Simulation summary

B2CSe (I-42d) | DFT (PBEsol) (remark: doubtful) | low-frequency dielectric constant: 10.4
NbSi (Pm-3m) | HSE06 hybrid DFT | calculated VBM–CBM gap: 0.00 eV
Ru3Pt2Ni (P4/mmm), +1.5% biaxial strain in the (100) plane | MACE-MPA-0 (machine-learned potential) (remark: without LO-TO splitting) | highest phonon wavenumber at q = 0 (without LO–TO splitting): 190 cm⁻¹
CuYSe2 (Pnma) | DFT (PBEsol) (remark: doubtful: two programs disagree under PBEsol) | Voigt-Reuss-Hill Poisson ratio ν_VRH: 0.339 | aggregate shear-wave velocity VS: 1.978 km s⁻¹ | Debye temperature from elastic wave velocities: 234.1 K
Pb4Sn2SeSTe4 (Cm) | DFT (PBEsol) | bulk elastic modulus: 48 GPa
RbCdIrCl6 (P312) | MACE-MPA-0+D3(BJ) (machine-learned potential) | formation enthalpy: -1.22 eV per atom
TiNbWAl (P4mm) | DFT (PBEsol) | Debye temperature from elastic wave velocities: 381.7 K
WTe3Se8 (R-3m) | rev-vdW-DF2 (remark: without LO-TO splitting) | highest phonon wavenumber at q = 0 (without LO–TO splitting): 203 cm⁻¹
CuRh2Hf3 (P4/mmm) | PET-MAD-S 1.6 (machine-learned potential) | mean atomic volume: 17.1 Å^3/atom
β-LiAl (Fd-3m), +2.25% biaxial strain in the (110) plane, other dimensions held | DFT (PBEsol) | electron-phonon coupling strength λ: 0.304 | electron mean free path at 300 K: 11.23 nm
AlGa3P2As2 (Fmm2), +5.4% shear strain between [010] and [001] | HSE06 hybrid DFT | calculated min. direct gap: 1.896 eV
Ga3PAs2 (P3m1) | TASK | calculated VBM–CBM gap: 1.93 eV
CuCaCsSe2 (Cmme) | HSE06 hybrid DFT | calculated min. direct gap: 3.260 eV
Sr4Br3Cl5 (Pm) | TM | mixing enthalpy with respect to Pnma SrBr2 and Pnma SrCl2: 9.420 meV per atom
AlAgAu2 (P4/mmm) | SevenNet-l3i5 (machine-learned potential) (remark: doubtful: it relaxed to a cell whose proportions differ from the given one's by over 8%) | mean atomic volume: 17.2 Å^3/atom
FeO2 (P4_2nm), -0.8% uniaxial strain along [100] | r2SCAN meta-GGA | mean atomic volume: 8.8 Å^3/atom; vs observed: unstrained FeO2 (P1): volume = 14.21 Å³/atom (diffraction)
Co2MnVTa2 (C2/m) | optPBE-vdW | D(E) averaged from about 0.2 eV below to about 0.2 eV above EF: 1.282 states/eV per atom | DOS spin polarization near EF: -9.30 % | maximum local spin moment: 0.951 Bohr magnetons
MgCN2 (R-3m), -0.8% uniaxial strain along [11-20] | r2SCAN meta-GGA | calculated min. direct gap: 5.239 eV
HfNa2SeO6 (R-3), on the lattice of Na2HfTeO6 | HISS+SOC | lowest zone-center optical phonon frequency (negative if imaginary): 44.64 cm⁻¹
Cu2STe (P-4m2), +0.8% biaxial strain in the (100) plane | r2SCAN meta-GGA | electron-phonon coupling strength λ: 0.412 | electron mean free path at 300 K: 6.975 nm
HgZn4S4Te (R3m) | PET-MAD-S 1.6 (machine-learned potential) | elastic constant C44: 21.86 GPa | Voigt-Reuss-Hill Poisson ratio ν_VRH: 0.320 | longitudinal acoustic velocity (polycrystalline average): 4.298 km s⁻¹ | aggregate shear-wave velocity VS: 2.214 km s⁻¹ | Debye temperature from elastic wave velocities: 261.4 K
AuMnHf2 (P4/mmm) | TPSS | D(E) averaged from about 0.2 eV below to about 0.2 eV above EF: 0.725 states/eV per atom | ⟨vF⟩: 3.886 10⁵ m/s
Pb2Sn2SSe2Te (Pmm2) | optB86b-vdW (remark: doubtful: the cell and its end members may not have kept one structure) | mixing enthalpy with respect to Pmm2 Pb4SSe2Te and Pmm2 Sn4SSe2Te: 8.452 meV per atom
HfLuNO2 (I2_12_12_1) | r²SCANh | calculated VBM–CBM gap: 3.60 eV
PdKCsI2Cl2 (P2/m) | SevenNet-l3i5 (machine-learned potential) (remark: doubtful: the cell and its end members may not have kept one structure) | mixing enthalpy with respect to Pmmm CsKPdCl4 and Pmmm CsKPdI4: -11.42 meV per atom
Au2PtMg3 (P4/mmm) | DFT-LDA (remark: doubtful: it includes the strain energy of another functional's geometry) | formation enthalpy: -0.70 eV per atom
ZnRu2P (P4/mmm) | DFT (PBEsol) | lowest zone-center optical phonon frequency (negative if imaginary): 77.03 cm⁻¹
RbSrMg4 (F-43m) | r2SCAN meta-GGA | mean atomic volume: 33.8 Å^3/atom
HfPtO4 (I41md) | r2SCAN meta-GGA | average electron effective mass: 1.03 m0
ScSrF5 (P-1) | PET-MAD-S 1.6 (machine-learned potential) | G_Hill: 20.50 GPa | VRH-averaged elastic modulus E: 52.19 GPa | Voigt-Reuss-Hill Poisson ratio ν_VRH: 0.273 | longitudinal acoustic velocity (polycrystalline average): 4.271 km s⁻¹ | aggregate shear-wave velocity VS: 2.387 km s⁻¹ | Debye temperature from elastic wave velocities: 320.8 K
CoHf4P (I422) | r²SCAN+SOC | mean atomic volume: 17.6 Å^3/atom
GaLaF6 (R-3) | DFT (PBEsol) (remark: doubtful) | mean atomic volume: 18.0 Å^3/atom